First-principles data

When In3GaAs4 (P-43m) (+0.8% uniaxial strain along [111]) is calculated with HSE06, the computed bandgap energy is 0.28 eV. Experimentally, unstrained In3GaAs4 (alloy, F-43m) has a band gap of 0.57 eV (13 K, photoluminescence).
We ran optB88-vdW on PtSSe (P6₃mc, hexagonal) and found that its computed bandgap energy is 0.00 eV.
We ran PBE+D3 on anatase-type O₂Sn ((001) biaxial strain, ε = +1.2%) and found that its computed bandgap energy is 1.32 eV. Measurements on unstrained O2Sn (rutile, P42/mnm) find a band gap of 3.7 eV.
When ordered Hf₀.₅Ti₀.₅S₂ (P3̄m1, trigonal) (-1.2% [0001] uniaxial strain) is calculated with r2SCAN+rVV10, the computed bandgap energy is 0.51 eV.
When the yttrium scandium indium nitride Y₃Sc₂InN₆ (P3m1, trigonal) is calculated with PW91, the computed bandgap energy is 0.51 eV.
We ran HSE06+D3(BJ) on InGaP2 (P-4m2) (on the lattice of InGaAs2) and found that its computed bandgap energy is 0.77 eV. Experimentally, InGaP2 (phase not stated) has a band gap of 1.83 eV (p-type).
When In3AsSb2 (Cc) (P1 order with 56% unlike pairs) is calculated with mBJ (remark: doubtful: so small a gap may close between the k-points), the computed bandgap energy is 0.08 eV.
When O₁₀SbTa₃ (P4mm, tetragonal) (at 3 GPa) is calculated with PBEsol, the computed bandgap energy is 1.56 eV.
We ran GW (G0W0@PBE) on tetragonal O₃PbTi (+1% [001] uniaxial strain) and found that its computed bandgap energy is 3.50 eV.
When Se₇Sn₃TeZn₅ (Pm, monoclinic) is calculated with PBE0@PBE, the computed bandgap energy is 2.53 eV.
We ran HSE06@PBE on Al4GeSiS10 (Pmn21) (+1.6% biaxial strain in the (001) plane, other dimensions held) and found that its computed bandgap energy is 2.81 eV.
We ran HSE06@PBE on the barium zirconium tin oxide Ba₂ZrSnO₆ (P4/mmm, tetragonal) (+1.5% [001] uniaxial strain) and found that its computed bandgap energy is 3.83 eV. When unstrained BaZr0.5Sn0.5O3 (alloy, Pm-3m) is measured, the band gap is 4.2 eV (UV-vis diffuse reflectance at room temperature).
We ran r2SCAN on ordered In₀.₈₇₅Al₀.₁₂₅As (Pmm2, orthorhombic) and found that its computed bandgap energy is 0.33 eV.
When cristobalite-type BPO4 (I-4) is calculated with r2SCAN, the computed bandgap energy is 8.28 eV.
We ran LDA on CaCl2 (P42/mnm) and found that its computed bandgap energy is 5.04 eV. As measured, CaCl2 (Pnnm) has a band gap of 10.5 eV (single crystal, XPS and quantum yield).
We ran HSE06@PBE on ordered In₂S₂.₅Se₀.₅ (C2, monoclinic) (at 1 GPa) (remark: doubtful: the step to a band edge, which was taken from another method's bands, may not hold here) and found that its computed bandgap energy is 0.91 eV.
When InGaO3 (R32) (-2.25% biaxial strain in the (10-10) plane, other dimensions held) is calculated with HSE06@PBE, the computed bandgap energy is 3.25 eV. Experimentally, unstrained InGaO3 (β-Ga2O3 type, C2/m) has a band gap of 3.3 eV (approximate).
When ordered Cd₀.₅Zn₀.₅SiO₃ (R3, rhombohedral) is calculated with PBE, the computed bandgap energy is 2.72 eV.
We ran HSE06 on HInO (Fddd, orthorhombic) and found that its computed bandgap energy is 3.13 eV.
We ran LDA on ordered SrHf₀.₅Zr₀.₅O₃ (Fm3̄m, cubic) (at 3 GPa) and found that its computed bandgap energy is 3.48 eV.
We ran GW (G0W0@PBE) on the lithium bromide LiBr (P6₃/mmc, hexagonal) and found that its computed bandgap energy is 7.23 eV. Measurements on LiBr (NaCl structure, Fm-3m) find a band gap of 7.95 eV.
We ran PBE on ordered Hg₀.₂₅Cd₀.₇₅S₀.₇₅Se₀.₂₅ (P3m1, trigonal) (constrained to the HgZn₃S₃Se lattice) and found that its computed bandgap energy is 0.36 eV.
We ran GLLB-SC on PbSn3O4 (Cm) (at 2 GPa) and found that its computed bandgap energy is 2.31 eV.
We ran optB88-vdW on AuGa₃ intermetallic (Pm3̄n, cubic) and found that its computed bandgap energy is 0.00 eV.